Calculated properties

- TiIr in Cmcm: PET-OMat-S (machine-learned potential) V/N 15.1 Å3/atom; vs measured: TiIr (P4/mmm): volume = 14.74 Å³/atom (diffraction)
- Ba2GeTe2F2 in P-4m2: LC-ωPBE V/N 29.1 Å3/atom
- HfSi2GeO8 in Cmm2: LDA directionally averaged hole effective mass (harmonic mean) 1.682 m₀
- AlB2N3 in Imm2, under 2 GPa pressure: rSCAN computed bandgap 3.69 eV
- cobalt monoboride in Pnma, biaxially strained by -0.8% in the (001) plane: rev-vdW-DF2 V/N 7.6 Å3/atom; vs measured: unstrained CoB (Pnma): volume = 7.86 Å³/atom (diffraction)
- Fe2NiZnC in P4/mmm: r²SCAN density of electronic states g(E) within roughly 0.4 eV on either side of the Fermi level 0.617 states/eV per atom, spin polarization near the Fermi level -42.04 %, highest Γ-point phonon frequency of the simulation cell 721.4 cm^-1, maximum local spin moment 2.364 μB, energy relative to the composition-weighted average of Fe3ZnC and Ni3ZnC in their Pm-3m forms -5.481 meV per atom
- Zr3Ga2ScN6 in C2/m: r²SCAN density of electronic states g(E) within roughly 0.4 eV on either side of the Fermi level 0.253 states/eV per atom, highest Γ-point phonon frequency of the simulation cell 596.4 cm^-1, energy relative to the composition-weighted average of ScZrN2 and GaZrN2 in their P4/mmm forms 19.27 meV per atom
- Ca4PAsBr2 in P2/m: GGA-PBEsol B_0 36 GPa
- MoTi3Hf2N6 in P-3m1: WC (remark: doubtful: it includes the strain energy of another functional's geometry) E_form -1.89 eV per atom
- In4NPSbAs in I-4: r²SCAN E_form -0.18 eV per atom
- Au5Pt in C2/m, under 12 GPa pressure: PET-MAD-S 1.6 (machine-learned potential) frequency of the lowest Γ-point optical mode (negative values denote imaginary frequencies) 69.29 cm^-1
- CaCs2GeCl6 in Fm-3m: r²SCAN frequency of the lowest Γ-point optical mode (negative values denote imaginary frequencies) 19.97 cm^-1
- PbSi5C6 in P31m: HISS computed bandgap 3.48 eV
- Cs3KH4O4 in P1: TASK (remark: doubtful) directionally averaged hole effective mass (harmonic mean) 2.518 m₀
- ordered Hf0.5Zr1.5Pd in P4mm: PET-OMAD-S (machine-learned potential) frequency of the lowest Γ-point optical mode (negative values denote imaginary frequencies) 70.67 cm^-1
- HgMg5S2Se2Te2 in P1: r²SCAN CBM effective mass 0.24 m₀